Computed values

- BiInSb₂Te₆, ultrathin sheet: PBEsol (remark: doubtful) ionization potential 5.2 eV
- hexagonal GaRhTh (P6̄2m, #189): r2SCAN+SOC density of states within about 0.2 eV of the Fermi level 0.589 states/eV per atom
- bcc Fe (Im-3m): WC magnetic moment 2.1 μB/atom [lab value: saturation moment per atom 2.22 μB (magnetization)]
- cubic GaPt(110) (P2₁3, #198), 6.9 Å film: PBE work function 4.5 eV
- dhcp Al (P63/mmc), (0001) surface, 11.7 Å film: PBEsol (remark: doubtful: it includes the strain energy of another functional's geometry) surface energy 1.1 J/m2 [lab value: Al (fcc, Fm-3m): mean surface energy 1.1 J/m²]
- tetragonal Al₂PAs (P4̄m2, #115), Ge_{P} center, 1 in 8: PBEsol substitution energy 2.2 eV
- Cs3Sb2I9 (P-3m1): r2SCAN formation energy -1.2 eV/atom
- monoclinic BiSb₅Se₃Te₆ (Cm, #8), ultrathin sheet, 2 layers: PBE+D3(BJ) electron effective mass 0.09 m_e
- hcp rhodium metal(0001), 4.3 Å film: MACE-MPA-0 (machine-learned potential) surface energy 1.8 J/m2
- orthorhombic disilver trioxide (Fdd2, #43), neutral V_{O} center (2-fold site), 30-atom cell, Ag-rich: LDA (remark: doubtful: it includes the strain energy of another functional's geometry) formation energy 0.5 eV
- trigonal InScYN₃ (P3m1, #156), Ti_{Y} center, 1 in 4: r2SCAN computed widest gap near the Fermi level 1.321 eV, computed gap between filled and empty levels 0.000 eV
- tetragonal tantalum arsenide(110) (I4₁md, #109), 4.9 Å film: PW91 (remark: doubtful: it includes the strain energy of another functional's geometry) surface energy 1.4 J/m2
- LaY (R3m), (11-20) surface, 5.5 Å film: PBEsol (remark: doubtful: it includes the strain energy of another functional's geometry) surface energy 1.2 J/m2
- β-silicon nitride(0001), 5.9 Å film: WC electron affinity 3.9 eV [lab value: Si3N4 (amorphous): electron affinity 2.1 eV]
- cubic trivanadium silicide: PBEsol density of states within about 0.4 eV of the Fermi level 1.247 states/eV per atom
- sederholmite (nickel(II) selenide), Fe_{Ni} center, 1 in 16: PBEsol substitution energy 0.4 eV
- orthorhombic Cu₃Se₂ (Cmm2, #35), Br_{Se} center (8-fold site), 1 in 12: PBEsol lattice constant a 5.330 Å, lattice constant b 5.590 Å, lattice constant c 5.570 Å, mean distance from the doped site to its 8 nearest neighbours 2.870 Å, change in volume per atom 1.870 %
- hexagonal HfSe(112̄0) (P6̄m2, #187), 3.5 Å film: rSCAN (remark: doubtful: it includes the strain energy of another functional's geometry) surface energy 1.2 J/m2
- monoclinic Bi₃SbSe₃Te₃ (Pm, #6), ultrathin sheet, 2 layers: PBE+D3(BJ) (remark: doubtful) ionization potential 5.5 eV
- rhombohedral AlInO₃ (R32, #155), neutral V_{In} center, 40-atom cell, from the pure elements: PBEsol formation energy 7.3 eV
- trigonal In₅GaN₆ (P3m1, #156), neutral Inᵢ center, 36-atom cell, from the pure elements: PET-OMat-S (machine-learned potential) formation energy 3.8 eV
- orthorhombic MoW₂Ge₂Si₄ (Imm2, #44), As_{Si} center (next to 4 Ge, 1 Mo, 1 Si and 4 W), 1 in 12: LDA density of states within about 0.4 eV of the Fermi level 0.199 states/eV per atom
- orthorhombic Ti₃HfO₈ (Cmmm, #65), Nb_{Ti} center (site 1 of 2), 1 in 6: PBE computed widest gap near the Fermi level 2.044 eV, computed gap between filled and empty levels 0.000 eV
- wolframite-type zinc tungstate(010), 11.4 Å film: r2SCAN computed band gap 3.4 eV